Computed values

Calculations on alpha-germanium(II) telluride (R3m) with HSE06@PBE yield a computed band gap of 0.65 eV. Measurements on it find a band gap of 0.6 eV (distorted rock salt).
With HSE06@PBE, we obtain for SnGeSi₂O₈ (P2/m) (uniaxial [010] strain of +3%, laterally clamped) a computed band gap of 3.55 eV.
With optB88-vdW, we obtain for KLaSn₂O₆ (I4̄2m) a computed band gap of 1.76 eV.
Calculations on MgZnO₂ (P4/mmm) (-0.8% [110] uniaxial strain) with GW (G0W0@PBE) yield a computed band gap of 2.90 eV. When Mg0.5Zn0.5O (alloy) is measured, the band gap is 4.5 eV (film, metastable solid solution).
Calculations on Y₂ScGaN₄ (R3m) with RPBE yield a computed band gap of 0.64 eV.
Calculations on a 2D slab of GeBi₂Te₄ (+1% uniaxial strain along the shortest lattice vector) with PBEsol (remark: doubtful: the k-points may have missed a band edge, or a crossing of bands) yield a computed band gap of 0.89 eV.
With HSEsol, we obtain for Ga2AlN3 (P3m1) (P3m1 order with 17% unlike pairs) a computed band gap of 3.66 eV. In the lab, Ga2AlN3 (alloy, P63mc) shows a band gap of 4.09 eV (film, photoluminescence peak).
Calculations on calcite-type manganous carbonate with PBE+U yield a computed band gap of 3.86 eV.
Calculations on Zn₂AsBr (R3m) with PBEsol+D3(BJ) yield a computed band gap of 0.00 eV.
Calculations on BeLa₂Sb₂Te (P6̄m2) (at 1.5 GPa) with r2SCAN+SOC yield a computed band gap of 0.63 eV.
With HSE06@PBE, we obtain for WMoSe₄ (P3̄m1) a computed band gap of 1.30 eV. When Mo0.5W0.5Se2 (monolayer, P63/mmc) is measured, the optical gap is 1.63 eV (monolayer, 12 K, photoluminescence).
With PBEsol, we obtain for Y₂PCl₃ (P4/mmm) (uniaxial [110] strain of +3%, laterally clamped) a computed band gap of 0.00 eV.